Calculated properties

monoclinic Ba$_{2}$Nb$_{2}$O$_{7}$ (C2/m, monoclinic) / HSE06 / formation energy -3.0 eV per atom
monoclinic BeCa$_{7}$Mg$_{24}$O$_{32}$ (Cm, monoclinic) / r2SCAN0 / formation energy -2.9 eV per atom
orthorhombic CrCu$_{48}$Sn$_{15}$ (Fmm2, orthorhombic) / r²SCAN / formation energy 0.0 eV per atom
orthorhombic distrontium germanide (Pnma, orthorhombic) / r²SCAN / formation energy -0.7 eV per atom
hexagonal C$_{2}$GeHfTa$_{2}$ (P6$_{3}$/mmc, hexagonal) / r²SCAN / formation energy -0.7 eV per atom
monoclinic Ba$_{15}$Cu$_{8}$NaO$_{24}$ (C2, monoclinic) / r2SCAN+U / formation energy -2.2 eV per atom
CaNi3Al2 (P6/mmm) / r2SCAN+rVV10 / formation energy -0.5 eV per atom
beta-NiZn (Pm-3m) / r²SCAN / formation energy -0.2 eV per atom
Ca3N2 (C2/m) / r²SCAN / formation energy -0.9 eV per atom; vs observed: Ca3N2 (Ia-3): formation enthalpy = -455.6 kJ/mol
LaAsO4 (I41/a) / HSE06 / formation energy -2.5 eV per atom; vs observed: LaAsO4 (P21/c): formation enthalpy = -1556.9 kJ/mol, or -2.6894 eV/atom (298 K)
Ti4V7MoO28 (P1) / HSEsol / formation energy -2.6 eV per atom
Cs5Ga3Se7 (C2/m) / r2SCAN+rVV10 / formation energy -1.2 eV per atom
orthorhombic GeNZr$_{3}$ (Cmcm, orthorhombic) / r²SCAN / formation energy -1.3 eV per atom
Mg3Pt (P63cm) / r²SCAN / formation energy -0.6 eV per atom; vs observed: formation enthalpy = -215.6 kJ/mol (powder, 298 K, solution calorimetry)
pyrochlore Mn$_{2}$O$_{7}$Y$_{2}$ / r2SCAN+rVV10 / formation energy -3.0 eV per atom
tetragonal AlMnNi$_{14}$ (P4/mmm, tetragonal) / r²SCAN / formation energy -0.1 eV per atom